{"formula": "Co", "sg": "Fm-3m", "experiment": "saturation moment per atom = 1.7 μB (fcc, bulk phase value)", "xc": "r2SCAN meta-GGA", "magnetic moment [μB per atom]": 1.89}
{"formula": "HfZr2TiO8", "sg": "Pm, monoclinic", "case": "[001] axis strained by +1%, remaining dimensions unchanged", "xc": "GGA-PBEsol", "average nearest-neighbor distance ⟨dNN⟩ [angstrom]": 1.939, "shortest O–neighbor distance in the first coordination shell [angstrom]": 1.806, "first-shell O bond distance (max.) [angstrom]": 2.177}
{"formula": "Cs2O6IBr", "sg": "Cm, monoclinic", "xc": "GGA-PBEsol", "conduction-band effective mass [m_e]": 0.67}
{"formula": "Mg2GeZnS4", "sg": "P4mm", "case": "+3% shear strain between [100] and [001]", "xc": "GGA-PBEsol", "density of states N(E) averaged over approximately EF ± 0.2 eV [states/eV per atom]": 0.051, "E_strained − E_unstrained [meV atom⁻¹]": 2.107, "shear stress σs [GPa]": 1.291}
{"formula": "YS", "sg": "Fm-3m, cubic", "case": "in the ScS lattice", "experiment": "unstrained YS (Fm-3m): bulk modulus = 96.95 GPa (single crystal, from ultrasonic single-crystal elastic constants)", "xc": "PET-OMat-S (machine-learned potential)", "incompressibility [GPa]": 186}
{"formula": "NbWCN", "sg": "Cm, monoclinic", "xc": "DFT-LDA", "lattice parameter a [angstrom]": 7.566, "lattice constant b [angstrom]": 2.903, "c-axis lattice parameter [angstrom]": 5.034, "ρ_calc [g/cm^3]": 12.17, "average nearest-neighbor distance ⟨dNN⟩ [angstrom]": 2.161}
{"formula": "BiIn3O6", "sg": "R3, rhombohedral", "xc": "DFT-LDA", "V/N [Å3/atom]": 13.4}
{"formula": "Ba2TaTiO6", "sg": "Fm-3m, cubic", "xc": "GGA-PBEsol", "formation energy per atom [eV atom⁻¹]": -3.15}
{"formula": "CoNi2B3", "sg": "C2/m, monoclinic", "xc": "MACE-MPA-0 (machine-learned potential)", "shear modulus (VRH average) [GPa]": 111.9, "Hill-averaged Young's modulus [GPa]": 293.2, "relative energy vs. Amm2 ordering [meV atom⁻¹]": -3.286}
{"formula": "beta-tridymite SiO2", "case": "+1.6% uniaxial strain parallel to [0001]", "experiment": "unstrained SiO2 (rutile (stishovite), P42/mnm): highest zone-centre phonon = 967 cm⁻¹ (Raman scattering)", "xc": "non-SCC DFTB (tight binding)", "remark": "without LO-TO splitting", "highest-frequency Γ mode without LO–TO splitting [cm^-1]": 1267}
{"formula": "Al4N3P", "sg": "P-6m2, hexagonal", "xc": "r2SCAN+D3(BJ)", "conduction-band effective mass [m_e]": 0.26}
{"formula": "Cd2Hg2Cl3I5", "sg": "Pmm2, orthorhombic", "case": "+3% biaxial strain in (001), no Poisson relaxation", "xc": "PET-OMAD-S+D3(BJ) (machine-learned potential)", "remark": "doubtful: it relaxed to a cell whose proportions differ from the given one's by over 8%", "E_strained − E_unstrained [meV atom⁻¹]": 9.279, "mean in-plane stress (negative in compression) [GPa]": 1.423}
{"formula": "YSc2Al2N5", "sg": "R-3m, rhombohedral", "xc": "r2SCAN meta-GGA", "V/N [Å3/atom]": 10.8}
{"formula": "hcp Mg", "sg": "P63/mmc, hexagonal", "case": "-2.4% (11-20) biaxial strain", "xc": "PBE+D3", "remark": "doubtful", "E_strained − E_unstrained [meV atom⁻¹]": 6.887}
{"formula": "Mg2Pt", "sg": "P6222", "case": "+2% biaxial strain in the (10-10) plane", "xc": "r2SCAN meta-GGA", "c-axis lattice parameter [angstrom]": 13.43, "ρ_calc [g/cm^3]": 7.038, "average nearest-neighbor distance ⟨dNN⟩ [angstrom]": 2.732, "shortest Mg–neighbor distance in the first coordination shell [angstrom]": 2.711, "first-shell Mg bond distance (max.) [angstrom]": 3.606, "(10-10) out-of-plane strain [%]": -1.424}
{"formula": "TaNbN2", "sg": "P-6m2, hexagonal", "xc": "GGA-PBE", "density of states N(E) averaged over approximately EF ± 0.2 eV [states/eV per atom]": 0.068, "shear modulus (VRH average) [GPa]": 229.2, "Hill-averaged Young's modulus [GPa]": 557.2, "elastic stiffness constant C11 [GPa]": 604.9, "elastic stiffness constant C12 [GPa]": 199.8, "elastic stiffness constant C13 [GPa]": 138.1}
{"formula": "CaZn2P2", "sg": "P-3m1", "case": "-1% uniaxial strain along [0001]", "xc": "GGA-PBEsol", "remark": "without LO-TO splitting", "highest-frequency Γ mode without LO–TO splitting [cm^-1]": 302}
{"formula": "L12 TiNi3", "sg": "Pm-3m, cubic", "xc": "GGA-PBEsol", "lowest optical phonon frequency at Γ (imaginary shown as negative) [cm^-1]": 205.1}
{"formula": "PbF2", "sg": "P212121, orthorhombic", "experiment": "PbF2 (Fm-3m): band gap = 5.84 eV (298 K, reflectance)", "xc": "GGA-PBEsol", "calculated minimum direct energy gap [eV]": 4.202}
{"formula": "SnGeSi2O8", "sg": "Pm", "case": "+1.6% uniaxial strain along [001]", "xc": "rigid-ion Morse (force field)", "E_strained − E_unstrained [meV atom⁻¹]": 2.380, "uniaxial stress σ (positive in tension) [GPa]": 5.040}
{"formula": "Mn2Ni4InSb", "sg": "R-3m", "case": "+1% biaxial strain in the (0001) plane", "xc": "GGA-PBE", "density of states N(E) averaged over approximately EF ± 0.2 eV [states/eV per atom]": 0.643, "spin polarization P close to the Fermi level [%]": -27.43, "maximum local spin moment [μB]": 3.628, "E_strained − E_unstrained [meV atom⁻¹]": 2.122, "mean in-plane stress (negative in compression) [GPa]": 2.578}
{"formula": "Al4TeSe2S", "sg": "P3m1, trigonal", "case": "+0.75% (0001) biaxial strain", "xc": "PBE+D2", "V/N [Å3/atom]": 25.4}
{"formula": "CuAlSSe", "sg": "Pmm2, orthorhombic", "xc": "GGA-PBEsol", "conduction-band effective mass [m_e]": 0.17}
{"formula": "FeCoNi2", "sg": "Pmm2, orthorhombic", "xc": "RPBE", "magnetic moment [μB per atom]": 1.43}
{"formula": "ScLuO3", "sg": "R-3c", "xc": "vdW-DF2", "conduction-band effective mass [m_e]": 0.76}
{"formula": "HfMo2TiO8", "sg": "Pm", "case": "at 8 GPa", "xc": "HSE03", "calculated band gap [eV]": 0.00}
{"formula": "Hf3SnO8", "sg": "I-42m, tetragonal", "xc": "r2SCAN+SOC", "direction-averaged hole mass mh (harmonic mean) [m_e]": 1.605}
{"formula": "Sn2SeTe", "sg": "R-3m", "xc": "PET-OMat-S (machine-learned potential)", "incompressibility [GPa]": 43}
{"formula": "HfTiO4", "sg": "Pmmm, orthorhombic", "case": "-3.6% uniaxial strain parallel to [100]", "xc": "r2SCAN meta-GGA", "direction-averaged hole mass mh (harmonic mean) [m_e]": 2.828, "uniaxial stress σ (positive in tension) [GPa]": -15.52}
{"formula": "wurtzite GaP", "sg": "P63mc", "experiment": "GaP (P63mc): band gap = 2.19 eV (nanostructure, film, 10 K, photoluminescence excitation)", "xc": "PBE+D3", "calculated band gap [eV]": 1.37}
{"formula": "L12 ScAl3", "case": "under 12 GPa pressure", "xc": "GGA-PBEsol", "density of states N(E) averaged over approximately EF ± 0.2 eV [states/eV per atom]": 0.283, "average Fermi velocity [10⁵ m/s]": 7.995}
{"formula": "Al3B5Sb8", "sg": "P3m1, trigonal", "xc": "PBE+D3", "density of states N(E) averaged over approximately EF ± 0.4 eV [states/eV per atom]": 0.366}